Computed values

- Mg<sub>10</sub>Si<sub>3</sub>O<sub>18</sub>H<sub>4</sub> (Pnn2): rev-vdW-DF2 calculated electronic band gap 5.14 eV
- Hg<sub>3</sub>Tl<sub>2</sub>Te<sub>4</sub> (C2/c), structure from r2SCAN with the rVV10 vdW correction: CAM-B3LYP calculated electronic band gap 3.61 eV [lab value: optical gap = 0.9 eV (at an unstated temperature)]
- yttrium iron garnet (Fe<sub>5</sub>Y<sub>3</sub>O<sub>12</sub>): r2SCAN+D4, with HSE06's ε∞ low-frequency dielectric constant 17.1 [lab value: static permittivity = 15.7 (garnet)]
- Mn<sub>3</sub>B<sub>4</sub> (Immm): vdW-DF-cx average volume per atom 7.8 Å3/atom [lab value: volume = 8.24 Å³/atom (diffraction)]
- cubic Laves phase Al<sub>2</sub>Y: rev-vdW-DF2 G<sub>iso</sub> 62.6 GPa, polycrystalline elastic modulus E 150 GPa, polycrystalline Poisson's ratio ν 0.196, C11 176 GPa, C12 34.7 GPa, C13 34.7 GPa [lab value: C11 = 171 GPa]
- rock-salt RbF (Fm-3m): HSE06+D3 a-axis lattice constant 5.575 Å [lab value: a = 5.63 Å (NaCl structure, x-ray diffraction)]
- InAs: PET-OMATPES (a learned potential that was trained on r2SCAN), at its own relaxed structure and not DFT's formation energy per atom -0.39 eV atom⁻¹ [lab value: formation enthalpy = -57.7 kJ/mol (zincblende, 300 K)]
- chalcopyrite ZnSiAs2 (I-42d), on the r2SCAN structure: G₀W₀@r2SCAN calculated electronic band gap 1.93 eV [lab value: band gap = 1.7 eV]
- CrPbO<sub>4</sub> (P2<sub>1</sub>/c): LAK calculated direct band gap 2.42 eV [lab value: band gap = 2.3 eV]
- Heusler Ni2MnSn (Fm-3m): r²SCAN formation energy per atom -0.24 eV atom⁻¹ [lab value: formation enthalpy = -118.8 kJ/mol (298 K, direct reaction calorimetry)]
- sulvanite NbCu<sub>3</sub>S<sub>4</sub> (P-43m), at the r2SCAN geometry: HSE06 calculated electronic band gap 2.63 eV
- MnCuO<sub>2</sub> (C2/m): LAK Mn spin magnetic moment m<sub>s</sub> 3.34 μB [lab value: ordered moment = 3.03 μB (for Mn, roughly, at 4 K, by neutron diffraction, on a powder)]